Calculated properties

Compound; System; Functional; Work function [eV]; observed
fcc zirconium(110) slab; slab thickness = 14.2 Å; PBEsol+SOC; 3.35; Zr (P63/mmc): work function = 4.05 eV (photoelectric measurement)